| crystal | space group | experimental value | method | volume [Å³ per atom] |
|---|---|---|---|---|
| Zr5Ir3 | P63/mcm | Zr5Ir3 (P6122): volume 20.09 Å³/atom (diffraction) | r²SCAN | 19.3 |
| Ni₂O₄Zn | I4₁/a | - | GGA-PBEsol | 9.7 |
| mcbirneyite (Cu₃O₈V₂) | - | volume 11.98 Å³/atom (diffraction) | r²SCAN+U | 12.0 |
| post-perovskite Fe2O3 | Cmcm | Fe2O3 (R-3c): volume 10.06 Å³/atom (diffraction) | r²SCAN+U | 9.6 |
| Al₂GeTe | I-42d | - | r²SCAN | 26.7 |
| Co₆LiY₁₂ | Im-3 | - | r²SCAN | 24.6 |
| Ag₃HfTe₄ | P-43m | - | r²SCAN+rVV10 | 31.6 |
| Ba₃P₆Sn₄ | P2₁/m | - | r²SCAN | 29.4 |
| RaSbO2Cl | Cmcm | - | r²SCAN+rVV10 | 21.9 |
| Bi₃InSe₆ | R3m | - | r²SCAN+rVV10 | 28.1 |
| B₆Co₂₁Sc₂ | Fm-3m | - | r²SCAN | 10.1 |
| KNa2FeO3 | Pnma | volume 14.69 Å³/atom (diffraction) | r²SCAN | 14.6 |
| AlSbTeZn | R3m | - | r²SCAN+rVV10 | 28.7 |
| pyrochlore Bi₂O₇Pt₂ | - | volume 12.68 Å³/atom (diffraction) | r²SCAN | 12.9 |
| anticotunnite Li₂O | - | Li2O (Fm-3m): volume 8.22 Å³/atom (diffraction) | r²SCAN | 7.6 |
| Sc5GeS5 | C2/m | - | r²SCAN | 19.9 |